DFT (PBE) run on trigonal Mg3As2 finished: energy of formation = -0.62 eV/atom; vs observed: Mg3As2 (phase not stated): formation enthalpy = -88.8 kcal/mol (298 K)
DFT-LDA run on CdI2-type TiTe2 (remark: doubtful) finished: Drude plasma energy (along c) = 2.431 eV
PET-OMat-S+D3(BJ) (machine-learned potential) run on Sc4InN5 [C2/m], +1.6% uniaxial strain along [001], other dimensions held finished: energy relative to the unstrained cell = 3.532 meV/atom, uniaxial stress, positive in tension = 6.094 GPa
DFT (PBE) run on Ta2O5 [Pmm2] finished: mean electron mass = 0.57 m_e
PET-MAD-S 1.6 (machine-learned potential) run on TaSi3C4 [P3m1] finished: volume = 11.3 Å³/atom
rSCAN run on magnesite (MgCO3) [R-3c], +3.6% uniaxial strain along [11-20] finished: volume = 9.3 Å³/atom; vs observed: unstrained MgCO3 (R-3c): volume = 9.32 Å³/atom (diffraction)
DFT (PBEsol) run on rutile GeO2 [P42/mnm], started as rutile (remark: without LO-TO splitting) finished: top optical phonon = 817 cm-1; vs observed: highest zone-centre phonon = 873 cm⁻¹ (rutile-type, 300 K, micro-Raman spectroscopy)
HSE06@PBE run on CdSbS2Br [C2/m], -1.5% uniaxial strain along [100] finished: theoretical smallest direct gap = 2.306 eV